PBEsol gives Ba2N2H in C2/c (-2% biaxial strain in the (001) plane) a DOS within ~0.2 eV of E$_F$ of 0.370 states/eV per atom, a strain energy of 2.840 meV/atom and an average in-plane normal stress (+ tensile, − compressive) of -1.284 GPa.
vdW-DF-cx gives BaMnSi in No. 129 a DOS within ~0.2 eV of E$_F$ of 1.068 states/eV per atom, a spin polarization P close to the Fermi level of -26.29 % and a maximum local spin moment of 3.074 Bohr magnetons.
PBEsol predicts that Mg$_2$Cd$_3$Se$_3$S$_2$ in No. 8 has a bulk modulus of 53 GPa.
HSE06 predicts that HfCuSn in No. 186 (uniaxially strained by +2% along [1$\bar{1}$00], zero transverse strain) has a theoretical E$_g$ of 0.00 eV.
SevenNet-l3i5 (machine-learned potential) predicts that PdPtH$_6$ in No. 148 has a V/N of 8.7 Å³/atom.
MACE-MPA-0 (machine-learned potential) gives Mg3ZnO4 in C2/m a formation energy of -2.49 eV/atom.
Experimentally, HfSi2 (Cmcm) has a volume of 16.23 Å³/atom (diffraction). r2SCAN+rVV10+SOC gives C49 HfSi2 in Cmcm a V/N of 16.0 Å³/atom.
PBEsol predicts that Ta$_4$AlGa in No. 97 has a (ρλ)_ab of 17.10 10⁻¹⁶ Ω m², a c-axis resistivity scaling figure of merit (ρ$_{0λ}$) of 9.814 10⁻¹⁶ Ω m², an isotropic Poisson ratio (VRH) of 0.247, an isotropic aggregate V$_P$ of 5.116 km/s, a transverse sound velocity v$_t$ of the polycrystalline aggregate of 2.967 km/s and a Debye temperature from elastic constants of 383.9 K.
r2SCAN gives CaHOF in No. 160 (+1.6% (0001) biaxial strain, out-of-plane dimension fixed) a strain energy of 3.029 meV/atom and an average in-plane normal stress (+ tensile, − compressive) of 2.150 GPa.
HSE06 gives ZnRu2B2 in P4/mbm (on the lattice of MgRu2B2) a DOS within ~0.2 eV of E$_F$ of 0.234 states/eV per atom.
r2SCAN+rVV10 gives MoTeS$_4$ in No. 10 (+3% isotropic strain within the (100) plane) a total magnetic moment per atom of 0.33 μB per atom.
r2SCAN+D3(BJ) gives Sc$_2$BrCl$_5$ in No. 1 a V/N of 26.6 Å³/atom.